With r²SCAN, we obtain for Ga2 Ge1 N4 Zn1 in I-42m a mean electron effective mass of 0.19 electron masses. When Bi0.5Y0.5VO4 (alloy, I41/amd) is measured, the band gap is 2.7 eV (diffuse reflectance onset). Calculations on Bi1 O8 V2 Y1 in I-4 with G0W0 with spin-orbit coupling yield a calculated band gap of 3.9 eV. Calculations on K1 Na5 Te3 in I-4m2 with r2SCAN+rVV10 yield a density of 2.93 g/cm³, an energy above competing phases of 41 meV/atom and a cohesive energy of 2.66 eV/atom. Experimentally, As1 K3 (P63/mmc) has a density of 2.14 g/cm³ (hexagonal, calculated from crystal structure). With vdW-DF-cx, we obtain for As1 K3 in P6<sub>3</sub>/mmc a density of 2.17 g/cm³ and an energy above competing phases of -73 meV/atom. Calculations on Ga4 Li5 in P-3m1 with r²SCAN yield a volume of 15 Å³ per atom. With r²SCAN, we obtain for TcSeS in F-43m (remark: without LO-TO splitting) a highest zone-center phonon frequency of 472 cm⁻¹. Calculations on InGeTe3 in R-3 with an independent-particle absorption spectrum (r2SCAN, shifted to HSE06's gap) yield an electronic permittivity by independent particles of 12.76, a spread of the onset of absorption between polarisations of 0.01 eV and a calculated height of the onset of absorption above the band gap of 0.35 eV. Calculations on H2 Si1 in Pnma with r2SCAN+rVV10 yield a volume of 16 Å³ per atom.